First-principles data

* Pd$_{3}$P$_{2}$S$_{8}$ (space group P$\bar{3}$m1, trigonal), -1.5% biaxial strain in the (0001) plane: PBE+D3(BJ) cell parameter a 6.688 Å, c-axis lattice parameter 7.339 Å, mass density 3.725 g/cc, mean distance to the closest neighbouring atom 2.111 Å, distance from phosphorus to the closest atom in its first coordination shell 1.915 Å, longest P–X distance (X = first-shell neighbor) 2.124 Å [lab value: unstrained Pd3P2S8 (trigonal, P-3m1): a = 6.836, c = 7.239 Å (single crystal)]
* ordered PtNiGe$_{0.5}$Si$_{1.5}$ (space group Pm, monoclinic), +2% biaxial strain in the (010) plane: GGA-PBE cell parameter a 5.525 Å, cell length b 3.447 Å, c-axis lattice parameter 6.059 Å, mass density 9.562 g/cc, mean distance to the closest neighbouring atom 2.364 Å, distance from silicon to the closest atom in its first coordination shell 2.291 Å
* Au3Cu5Sb8 (space group P-3m1), +1% biaxial strain in the (0001) plane: r2SCAN meta-GGA cell parameter a 4.322 Å, c-axis lattice parameter 20.89 Å, mass density 9.254 g/cc, mean distance to the closest neighbouring atom 2.679 Å, distance from gold to the closest atom in its first coordination shell 2.653 Å, longest Au–X distance (X = first-shell neighbor) 2.889 Å
* β-AgVO$_{3}$ (space group Cm, monoclinic): PBE+U cell parameter a 18.46 Å, cell length b 3.624 Å, c-axis lattice parameter 8.125 Å, angle between the a and c axes of the conventional cell 104.9 ° [lab value: a = 18.106, b = 3.579, c = 8.043 Å (single crystal, single-crystal X-ray diffraction, on the paper's own axes)]
* Gd$_{2}$Ni$_{3}$GeSi (space group P2$_{1}$/c, monoclinic): PBE+U cell parameter a 6.728 Å, cell length b 6.101 Å, c-axis lattice parameter 12.12 Å, angle between the a and c axes of the conventional cell 90.60 °
* Zr$_{2}$TaNb$_{2}$N$_{5}$ (space group R3m, rhombohedral): GGA-PBEsol cell parameter a 3.140 Å, c-axis lattice parameter 38.56 Å, mass density 9.369 g/cc, mean distance to the closest neighbouring atom 2.206 Å
* ordered Mg$_{0.5}$Zn$_{0.5}$O (space group P3m1, trigonal), +0.75% uniaxial strain along [0001]: GGA-PBEsol cell parameter a 3.258 Å, c-axis lattice parameter 20.70 Å, mass density 4.248 g/cc, mean distance to the closest neighbouring atom 1.974 Å, distance from magnesium to the closest atom in its first coordination shell 1.963 Å, longest Mg–X distance (X = first-shell neighbor) 1.992 Å
* Au$_{2}$Ag$_{3}$In$_{5}$Sn$_{2}$ (space group Cm, monoclinic), +1% biaxial strain in the (001) plane: GGA-PBEsol cell parameter a 10.38 Å, cell length b 4.569 Å, c-axis lattice parameter 11.61 Å, mass density 9.707 g/cc, mean distance to the closest neighbouring atom 2.859 Å, distance from tin to the closest atom in its first coordination shell 2.891 Å
* trigonal Te, +0.8% uniaxial strain along [11-20]: PBE+D3(BJ) cell parameter a 4.312 Å, c-axis lattice parameter 5.961 Å, mass density 6.590 g/cc, mean distance to the closest neighbouring atom 2.915 Å, distance from tellurium to the closest atom in its first coordination shell 2.915 Å, longest Te–X distance (X = first-shell neighbor) 2.917 Å [lab value: unstrained Te (A8, P3121): a = 4.46, c = 5.93 Å; unstrained Te (hexagonal (trigonal symmetry), P3121): density = 6.24 g/cm³ (298 K)]
* HfCo$_{6}$Ge$_{4}$Si$_{2}$ (space group P$\bar{6}$m2, hexagonal), -2% biaxial strain in the (11-20) plane: r2SCAN meta-GGA cell parameter a 4.903 Å, c-axis lattice parameter 7.431 Å, mass density 9.278 g/cc, mean distance to the closest neighbouring atom 2.348 Å, distance from silicon to the closest atom in its first coordination shell 2.309 Å, longest Si–X distance (X = first-shell neighbor) 2.344 Å
* In$_{2}$Ge$_{2}$O$_{7}$ (space group Fd$\bar{3}$m, cubic), at 1.5 GPa: GGA-PBEsol cell parameter a 9.743 Å, mass density 6.993 g/cc, mean distance to the closest neighbouring atom 1.949 Å, distance from indium to the closest atom in its first coordination shell 2.110 Å, longest In–X distance (X = first-shell neighbor) 2.110 Å, ΔV/V$_{0}$ -0.688 %
* Ni$_{2}$CrVO$_{6}$ (space group P2$_{1}$/m, monoclinic): PBE+U cell parameter a 5.061 Å, cell length b 7.404 Å, c-axis lattice parameter 5.238 Å, angle between the a and c axes of the conventional cell 90.70 °
* ordered Ge$_{0.25}$Si$_{0.75}$C (space group Pmm2, orthorhombic): r²SCAN+rVV10 cell parameter a 2.602 Å, cell length b 2.852 Å, c-axis lattice parameter 12.23 Å, mass density 3.748 g/cc, mean distance to the closest neighbouring atom 1.868 Å, distance from carbon to the closest atom in its first coordination shell 1.560 Å
* InAg$_{7}$O$_{4}$ (space group C2/m, monoclinic), at 5 GPa: GGA-PBE cell parameter a 7.362 Å, cell length b 6.181 Å, c-axis lattice parameter 9.579 Å, mass density 7.363 g/cc, mean distance to the closest neighbouring atom 2.091 Å, distance from indium to the closest atom in its first coordination shell 2.238 Å
* ScTaO$_{4}$ (space group Cmc2$_{1}$, orthorhombic), -0.8% biaxial strain in the (100) plane: GGA-PBE cell parameter a 3.770 Å, cell length b 15.76 Å, c-axis lattice parameter 5.216 Å, mass density 6.211 g/cc, mean distance to the closest neighbouring atom 1.966 Å, distance from oxygen to the closest atom in its first coordination shell 1.849 Å
* CSi$_{3}$O$_{8}$ (space group R3m, rhombohedral): GGA-PBEsol cell parameter a 5.040 Å, c-axis lattice parameter 24.82 Å, mass density 2.047 g/cc, mean distance to the closest neighbouring atom 1.500 Å
* SrAg2 (space group Imma), +3% biaxial strain in the (001) plane: GGA-PBE cell parameter a 4.994 Å, cell length b 8.004 Å, c-axis lattice parameter 8.161 Å, mass density 6.177 g/cc, mean distance to the closest neighbouring atom 3.022 Å, distance from strontium to the closest atom in its first coordination shell 3.396 Å [lab value: SrAg2 (Imma): a = 4.817, b = 7.71, c = 8.263 Å (diffraction, on the paper's own axes)]
* Ru$_{5}$GeSi$_{2}$ (space group P2/m, monoclinic): GGA-PBE cell parameter a 5.318 Å, cell length b 4.072 Å, c-axis lattice parameter 9.927 Å, mass density 9.798 g/cc, mean distance to the closest neighbouring atom 2.455 Å, angle between the a and c axes of the conventional cell 90.02 °
* ZrP$_{2}$ (space group Pnma, orthorhombic): GGA-PBEsol cell parameter a 6.419 Å, cell length b 3.476 Å, c-axis lattice parameter 8.724 Å, mass density 5.227 g/cc, mean distance to the closest neighbouring atom 2.579 Å [lab value: a = 6.493, b = 3.512, c = 8.743 Å (distorted PbCl2 type, orthorhombic, Pnma setting, powder XRD, on the paper's own axes), density = 5.098 g/cm³ (X-ray)]
* Ag<sub>2</sub>Al<sub>4</sub>MoNb (space group Pmm2): GGA-PBEsol cell parameter a 3.847 Å, cell length b 3.923 Å, c-axis lattice parameter 8.434 Å, mass density 6.685 g/cc, mean distance to the closest neighbouring atom 2.742 Å, distance from silver to the closest atom in its first coordination shell 2.734 Å
* Hf$_{2}$Ti$_{2}$CN$_{3}$ (space group Pmm2, orthorhombic): GGA-PBE cell parameter a 3.140 Å, cell length b 4.464 Å, c-axis lattice parameter 6.262 Å, mass density 9.586 g/cc, mean distance to the closest neighbouring atom 2.186 Å
* YNbO4 (space group P21/c): GGA-PBE cell parameter a 5.877 Å, cell length b 5.000 Å, c-axis lattice parameter 5.826 Å, mass density 5.099 g/cc, mean distance to the closest neighbouring atom 2.020 Å, angle between the a and c axes of the conventional cell 110.8 ° [lab value: YNbO4 (C2/c): density = 5.52 g/cm³]
* Cd2Zn2Se2TeS (space group P3m1): GGA-PBEsol cell parameter a 4.156 Å, c-axis lattice parameter 13.71 Å, mass density 5.448 g/cc, mean distance to the closest neighbouring atom 2.488 Å
* GaBAs$_{2}$ (space group R3m, rhombohedral): GGA-PBE cell parameter a 3.736 Å, c-axis lattice parameter 18.66 Å, mass density 5.087 g/cc, mean distance to the closest neighbouring atom 2.199 Å, distance from boron to the closest atom in its first coordination shell 2.079 Å, longest B–X distance (X = first-shell neighbor) 2.252 Å